Calculated properties

Compound, Space group, System, Method, Remark, Result, measured
GaAl2N3, P63mc, at 8 GPa, HSE06+BSE, -, n(589 nm) with excitonic effects 2.238, "GaAl2N3 (alloy, P63mc): refractive index = 2.174 (film, in the basal plane, prism coupling at 632.8 nm)"
rhombohedral Zn4Fe2Mn, "R-3m, no. 166", -, r2SCAN meta-GGA, doubtful: two programs disagree under PBEsol, cell length c 18.67 Å, -
cubic W6SiAs, "Pm-3, no. 200", -, DFT (PBEsol), -, computed E_gap 0.00 eV, -
LiIO3, P63, -, HSE06 hybrid DFT, -, computed lowest direct band-gap energy E_dir 5.178 eV, -
rhombohedral Zr3C2, "R-3c, no. 167", -, SCAN+rVV10, -, heat of formation -0.77 eV/atom, -
orthorhombic ZrSc2N, "Immm, no. 71", -, PET-OMAD-S (machine-learned potential), -, shear modulus (VRH average) 41.97 GPa; polycrystalline Young's modulus (Hill) 109.8 GPa; Poisson's ratio ν_H in the Hill approximation 0.308; polycrystalline longitudinal sound velocity 5.729 km s⁻¹; transverse wave speed c_T in a polycrystalline solid 3.019 km s⁻¹; Debye temperature (elastic) 386.4 K, -
tetragonal KLiSO4, "I-4, no. 82", -, DFT (PBEsol), doubtful, direction-averaged hole mass m_h (harmonic mean) 7.591 m0, -
cubic Zn3Zr, "Pm-3m, no. 221", -, MACE-MPA-0 (machine-learned potential), -, mean atomic volume 17.0 Å^3/atom, -
Pb5STe4, R3m, -, DFT-LDA, -, heat of formation -0.17 eV/atom, -
triclinic InSrF5, "P-1, no. 2", -, evGW0@PBEsol, -, computed E_gap 7.77 eV, -
Zn2Hg2SSeTe2, Cmm2, -, Stillinger-Weber (force field), -, lowest ω_opt(Γ) (< 0 if imaginary) 53.89 1/cm, -
tetragonal Ir2CaSiP, "I4mm, no. 107", -, HSE06 hybrid DFT, -, B_0 168 GPa, -
Ba2TeSe2S, P1, -, MACE-MPA-0 (machine-learned potential), -, heat of formation -1.33 eV/atom, -
cubic ZnPbCs2F6, "Fm-3m, no. 225", -, DFT (PBEsol), -, effective mass of electrons 0.78 m0, -
tetragonal cadmium(II) selenide, "P42/mnm, no. 136", -, PET-OMAD-S (machine-learned potential), -, mean atomic volume 29.6 Å^3/atom, CdSe (P63mc): volume = 28.05 Å³/atom (diffraction)
orthorhombic GaZnScMg, "Pmmm, no. 47", -, r2SCAN+SOC, -, electronic DOS in a window of about ±0.2 eV centered on the Fermi energy 0.337 states/eV per atom; average Fermi velocity 7.146 10⁵ m/s, -
Al4NSb3, I-42m, +1.5% uniaxial strain along [110], r2SCAN meta-GGA, -, mean atomic volume 23.1 Å^3/atom, -
KHBrI, Pm, -, DFT (PBEsol), -, static ε_r 6.6, -
orthorhombic Cs3FrCl4, "Cmmm, no. 65", -, N12, -, Debye temperature (elastic) 123.8 K, -
ScY3Ga2N6, P3m1, -, DFT (PBEsol), doubtful, mean electronic dielectric constant ε_∞ 7.222; static refractive index n(0) averaged over directions 2.687, -
Li2MnSnSe4, I-4, -, RS-DDH, -, net spin moment 0.00 μB per atom, -
L11 CuPt, "R-3m, no. 166", at a pressure of 9 GPa, rev-vdW-DF2, -, mean atomic volume 13.4 Å^3/atom, -
monoclinic HSbS2, "C2/m, no. 12", -, MACE-MPA-0+D3(BJ) (machine-learned potential), -, lowest ω_opt(Γ) (< 0 if imaginary) 47.92 1/cm, -
monoclinic Cu2AgNi, "P2/m, no. 10", -, MS0, -, computed E_gap 0.00 eV, -
orthorhombic AlY2Mg, "Immm, no. 71", -, MS0, -, electronic DOS in a window of about ±0.4 eV centered on the Fermi energy 0.532 states/eV per atom, -
cubic Cd2YLa, "Fm-3m, no. 225", -, HSE06 hybrid DFT, -, computed E_gap 0.00 eV, -
rhombohedral ordered Sn0.4Ge0.2Si0.4, "R-3m, no. 166", under biaxial strain of +0.8% in the (0001) plane, HSE06 hybrid DFT, doubtful, computed E_gap 0.30 eV, -
Be2PbSiP4, I-4, -, HSE06 hybrid DFT, -, computed lowest direct band-gap energy E_dir 1.384 eV, -
trigonal Pt2ZrS2Se4, "P3m1, no. 156", applied [11-20]–[1-100] shear of +3%, rev-vdW-DF2, -, electronic DOS in a window of about ±0.2 eV centered on the Fermi energy 0.125 states/eV per atom, -
gamma-GeSi2N4, -, at a pressure of 5 GPa, DD-r2SCANH, -, computed lowest direct band-gap energy E_dir 5.368 eV, -
tetragonal In3AuP2Te2, "P-4m2, no. 115", -, HISS+SOC, -, computed lowest direct band-gap energy E_dir 0.401 eV; direction-averaged hole mass m_h (harmonic mean) 0.102 m0, -
cubic ordered MgS0.25Se0.75, "Pm-3m, no. 221", -, DD-PBE0, -, computed E_gap 2.89 eV, -